SnHfS$_{2}$Se$_{2}$ in #156 was studied in PBE0@PBE, where its calculated smallest direct gap equals 2.804 eV.
HgPbSSe in #156 was studied in HSE06 hybrid DFT, where its calculated band gap equals 1.03 eV.
TlO$_{4}$Cl in #216 (+2.25% biaxial strain in the (110) plane, other dimensions held) was studied in DFT-LDA (remark: doubtful), where its mean electron effective mass equals 0.74 m_e.
In the lab, LiAg2In (Fm-3m) shows a volume of 17.72 Å³/atom (diffraction). Heusler LiAg2In in Fm-3m was studied in DFT (PBE), where its volume equals 18.3 Å³/atom.